Ta5Pt (Cmmm), on the lattice of V5Pt by PET-OMat-S (machine-learned potential) (remark: without LO-TO splitting) -> highest Γ-point phonon frequency 274 cm⁻¹
Ta2PtPd (Cmmm, No. 65), +1.5% biaxial strain in the (001) plane by DFT (r2SCAN) (remark: without LO-TO splitting) -> highest Γ-point phonon frequency 186 cm⁻¹
LiBiTi2O6 (P4mm, No. 99) by LDA+U (remark: doubtful: it relaxed to a cell whose proportions differ from the given one's by over 8%; without LO-TO splitting) -> highest Γ-point phonon frequency 817 cm⁻¹
Cd3SnTe4 (R-3m) by DFT (r2SCAN) (remark: without LO-TO splitting) -> highest Γ-point phonon frequency 142 cm⁻¹
Zn3PI3 (Pm), -3.6% uniaxial strain along [100] by DFT (PBEsol) (remark: without LO-TO splitting) -> highest Γ-point phonon frequency 387 cm⁻¹
AcAg2BS4 (I222, No. 23) by PET-OMat-S (machine-learned potential) (remark: without LO-TO splitting) -> highest Γ-point phonon frequency 612 cm⁻¹
In2PdNi (P4/mmm, No. 123), +4.5% shear strain between [001] and [100] by DFT (r2SCAN) (remark: without LO-TO splitting) -> highest Γ-point phonon frequency 200 cm⁻¹
KAuBr2 (P63/mmc, No. 194) by hybrid DFT (HSE06) (remark: without LO-TO splitting) -> highest Γ-point phonon frequency 251 cm⁻¹
Al2B (P-3m1, No. 164) by hybrid DFT (HSE06) (remark: without LO-TO splitting) -> highest Γ-point phonon frequency 1073 cm⁻¹
ordered Sc0.8In0.2N (I4/m, No. 87) by DFT (PBEsol) (remark: without LO-TO splitting) -> highest Γ-point phonon frequency 549 cm⁻¹
wurtzite-stannite MgCu2SiS4, -1.2% biaxial strain in the (010) plane by DFT (PBEsol) (remark: without LO-TO splitting) -> highest Γ-point phonon frequency 518 cm⁻¹
Hf3NbC2N2 (Pmm2, No. 25) by MACE-MPA-0 (machine-learned potential) (remark: without LO-TO splitting) -> highest Γ-point phonon frequency 580 cm⁻¹
MoPtAl2 (P4/mmm, No. 123), on the lattice of MoCuAl2 by SevenNet-l3i5 (machine-learned potential) (remark: without LO-TO splitting) -> highest Γ-point phonon frequency 317 cm⁻¹
Sc5YN6 (P-3m1, No. 164) by DFT (r2SCAN) (remark: without LO-TO splitting) -> highest Γ-point phonon frequency 649 cm⁻¹
HgCd4STe4 (R3m, No. 160), +1.6% biaxial strain in the (0001) plane by DFT (PBEsol) (remark: without LO-TO splitting) -> highest Γ-point phonon frequency 261 cm⁻¹
K4CdBi2 (R-3m) by DFT (PBEsol) (remark: without LO-TO splitting) -> highest Γ-point phonon frequency 194 cm⁻¹
RhRuAl2 (Fm-3m, No. 225) by DFT (r2SCAN) (remark: without LO-TO splitting) -> highest Γ-point phonon frequency 346 cm⁻¹
Sn2GeSe6 (R-3, No. 148) by r²SCAN+D3(BJ) (remark: without LO-TO splitting) -> highest Γ-point phonon frequency 267 cm⁻¹
BaAuAl2Ge (I4mm, No. 107) by DFT (PBEsol) (remark: without LO-TO splitting) -> highest Γ-point phonon frequency 281 cm⁻¹
YAsTe (P4/nmm, No. 129) by MACE-MPA-0 (machine-learned potential) (remark: without LO-TO splitting) -> highest Γ-point phonon frequency 153 cm⁻¹
tetradymite-type Bi2Te2Se (R-3m, No. 166), +1.8% shear strain between [11-20] and [1-100] by rVV10 (remark: without LO-TO splitting) -> highest Γ-point phonon frequency 142 cm⁻¹; vs observed: unstrained Bi2Te2Se (R-3m): highest zone-centre phonon = 154.7 cm⁻¹ (4 K, Raman scattering)
Sr2ThLi2Se5 (C2/m, No. 12), on the lattice of Sr2ThLi2S5 by DFT (r2SCAN) (remark: without LO-TO splitting) -> highest Γ-point phonon frequency 465 cm⁻¹
MgZnSSe (R3m, No. 160) by DFT (PBEsol) (remark: without LO-TO splitting) -> highest Γ-point phonon frequency 380 cm⁻¹
K2InH5 (P4/mmm, No. 123) by PET-MAD-S 1.6+D3(BJ) (machine-learned potential) (remark: without LO-TO splitting) -> highest Γ-point phonon frequency 1337 cm⁻¹
CsCl-type CoGa by DFT (r2SCAN) (remark: without LO-TO splitting) -> highest Γ-point phonon frequency 245 cm⁻¹
CaO4Br2 (Ccce, No. 68), on the lattice of SrO4Br2 by PBEsol+D3(BJ) (remark: doubtful: it relaxed to a cell whose proportions differ from the given one's by over 8%; without LO-TO splitting) -> highest Γ-point phonon frequency 678 cm⁻¹
CuAgHgSiSeTe3 (P1, No. 1) by DFT (r2SCAN) (remark: without LO-TO splitting) -> highest Γ-point phonon frequency 377 cm⁻¹
ScNbMoGa (P4mm, No. 99), +0.5% biaxial strain in the (110) plane by hybrid DFT (HSE06) (remark: without LO-TO splitting) -> highest Γ-point phonon frequency 278 cm⁻¹
KMg4P3 (R-3m, No. 166) by PET-MAD-S 1.6 (machine-learned potential) (remark: without LO-TO splitting) -> highest Γ-point phonon frequency 400 cm⁻¹
VRuGe (P-6m2, No. 187) by hybrid DFT (HSE06) (remark: without LO-TO splitting) -> highest Γ-point phonon frequency 298 cm⁻¹
ZB InP, +1.6% uniaxial strain along [110] by DFT (PBEsol) (remark: without LO-TO splitting) -> highest Γ-point phonon frequency 296 cm⁻¹; vs observed: unstrained InP (zinc blende (B3), F-43m): highest zone-centre phonon = 306.9 cm⁻¹ (confocal micro-Raman)
Ge2N2O (Cmc21, No. 36) by DFT (r2SCAN) (remark: without LO-TO splitting) -> highest Γ-point phonon frequency 913 cm⁻¹